First-principles data

vdW-DF run on L12 LaPb3 (Pm-3m) (remark: doubtful: it includes the strain energy of another functional's geometry) finished: formation energy = -0.4 eV per atom [observed: formation enthalpy -49.18 kcal/mol (AuCu3 type, 298 K, DTA)]
LDA run on InAlTe₃ (Cm, #8) (remark: doubtful: it includes the strain energy of another functional's geometry) finished: formation energy = -0.3 eV per atom
r²SCAN run on ScAlIn₂O₆ (R3, #146) (remark: doubtful: it includes the strain energy of another functional's geometry) finished: formation energy = -2.7 eV per atom
GGA-PBE run on HfVS4 (P2/m), sheet, 1 layer (remark: doubtful: it includes the strain energy of another functional's geometry) finished: formation energy = -1.2 eV per atom
MACE-MPA-0 (machine-learned potential) run on VGeSi (F222, #22) finished: formation energy = -0.3 eV per atom
PBE+D3(BJ) run on As2Se3 (C2/m) finished: formation energy = -0.1 eV per atom [observed: As2Se3 (P21/c): formation enthalpy -85.9 kJ/mol (at 298 K, by fluorine combustion calorimetry)]
SevenNet-l3i5 (machine-learned potential) run on Pt₂Pd₄GeSi₂ (Amm2, #38) finished: formation energy = -0.6 eV per atom
PET-OMat-S (machine-learned potential) run on Mn₂NiZn (P4/mmm, #123) finished: formation energy = 0.0 eV per atom
PBE+D3(BJ) run on NbMo₃S₃Se₂Te₃ (Pm, #6) finished: formation energy = -0.7 eV per atom
PET-OMat-S (machine-learned potential) run on TiSnSe₄ (P2/m, #10) (remark: doubtful: it includes the strain energy of another functional's geometry) finished: formation energy = -0.6 eV per atom
r²SCAN run on alpha-silver(II) fluoride, 2D sheet, 1L (remark: doubtful: it includes the strain energy of another functional's geometry) finished: formation energy = -1.2 eV per atom
PBE+D3 run on alpha-SnO (P4/nmm) (remark: doubtful: it includes the strain energy of another functional's geometry) finished: formation energy = -1.3 eV per atom [observed: formation enthalpy -285.8 kJ/mol (romarchite)]
GGA-PBEsol run on NiCu₂ (Fm3̄m, #225) (remark: doubtful: it includes the strain energy of another functional's geometry) finished: formation energy = 0.5 eV per atom
r²SCAN run on Mg2TiGeO6 (R3) finished: formation energy = -2.8 eV per atom
GGA-PBEsol run on K₂Se₃ (potassium triselenide) (Cmc2₁, #36) finished: formation energy = -0.8 eV per atom
PET-OMat-S (machine-learned potential) run on RbAuC₂N₂ (R3̄, #148) finished: formation energy = -0.2 eV per atom